MACE-MPA-0 (machine-learned potential) run on Ti3MoIr4 [R-3m] finished: volume = 15.2 A^3/atom
PBEsol run on HfNiPb [Pnma] finished: volume = 18.4 A^3/atom
PBEsol run on orthorhombic InLaO3 [No. 62] finished: volume = 13.9 A^3/atom [measured: volume 13.97 Å³/atom (295 K, diffraction)]
MACE-MPA-0 (machine-learned potential) run on Al4NiPtCu2 [No. 123] finished: volume = 13.1 A^3/atom
SevenNet-0 (machine-learned potential) run on MgZnO2 [R3m] finished: volume = 12.4 A^3/atom
PBEsol run on PbSnTe2 [Pmm2] finished: volume = 32.1 A^3/atom
PBEsol run on K2NiF4-type ZrBa2O4, uniaxial [001] strain of +1% finished: volume = 16.7 A^3/atom [measured: unstrained ZrBa2O4 (I4/mmm): volume 17.16 Å³/atom (diffraction)]
rev-vdW-DF2 run on TiSe2 [No. 186], (0001)-plane biaxial strain: -1.6% finished: volume = 21.5 A^3/atom [measured: unstrained TiSe2 (P-3m1): volume 21.60 Å³/atom (diffraction)]
LDA run on Ag5Pd4 [No. 12] finished: volume = 15.1 A^3/atom
r2SCAN run on SnKCs2OF5 [No. 107], uniaxial [110] strain of -0.8% finished: volume = 19.5 A^3/atom
rVV10 run on C28H15N5 [No. 2], at a pressure of 1 GPa finished: volume = 9.6 A^3/atom [measured: C28H15N5 (P-1) at ambient pressure: volume 10.91 Å³/atom (293 K, diffraction)]
PBEsol run on SnAlPd2 [No. 14], uniaxial [001] strain of -2.4% finished: volume = 17.0 A^3/atom